Computed values

1. ordered Nb0.5Ta0.5 [P4/mmm]: MACE-MPA-0 (machine-learned potential) lowest optical-branch frequency at the BZ center (negative for an imaginary mode) 104.8 cm^-1
2. Ni2Zn2SbAs [P4mm], -1.5% uniaxial strain along [001]: GGA-PBEsol cell parameter a 3.587 Å, length of lattice vector c 6.766 Å, density ρ 8.485 g/cm3, mean nearest-neighbour (NN) spacing 2.514 Å, minimum first-shell distance around As 2.523 Å, largest As–ligand distance in the first coordination shell 2.610 Å
3. ferroelectric lithium metaniobate, -0.5% biaxial strain in the (10-10) plane: GGA-PBEsol mean atomic volume 10 Å3/atom [experiment: unstrained LiNbO3 (R3c): volume 10.55 Å³/atom (diffraction)]
4. Co2CuMnNi2Pt2 [P4/mmm]: MACE-MPA-0 (machine-learned potential) (remark: without LO-TO splitting) highest Γ-point phonon frequency 242 cm^-1